crystal & symmetry & system & functional & remark & average volume per atom [Å³ per atom] & experiment \\
\hline
Pb2SrBaTe4 & P2/m & - & r²SCAN & - & 38.0 & - \\
CdMgTe2 & P1 & Cm atomic arrangement with 58% mixed pairs & r²SCAN & - & 34.5 & - \\
FePtCu2 & I-4m2 & - & GGA-PBEsol & - & 12.4 & - \\
PbCo2La2Ge3Si2 & Iba2 & - & MACE-MPA-0 (machine-learned potential) & - & 19.5 & - \\
bcc metallic silver & - & - & GGA-PBEsol & - & 16.8 & Ag (Fm-3m): volume = 17.06 Å³/atom (diffraction) \\
NbHf2Ge2 & P4/mbm & - & BEEF-vdW & - & 18.2 & - \\
RuMo2Si2 & C2/m & - & r²SCAN & - & 14.2 & - \\
Mn8Co10NiPd & I4/mmm & - & PET-OMat-S (machine-learned potential) & - & 11.7 & - \\
Heusler Co2MnSi & - & +2% (111) biaxial strain & PET-OMat-S (machine-learned potential) & - & 11.5 & unstrained Co2MnSi (Fm-3m): volume = 11.09 Å³/atom (diffraction) \\
AlInCoRh & F-43m & - & r²SCAN & doubtful: the cells may be in different spin or electronic states, so their differences needn't come from the stated change & 14.1 & - \\
NiAgCo4 & P-6m2 & - & MS-B86bl & - & 11.8 & - \\
LaAu2Si2 & P4/nmm & - & GGA-PBEsol & - & 19.2 & LaAu2Si2 (I4/mmm): volume = 19.15 Å³/atom (diffraction) \\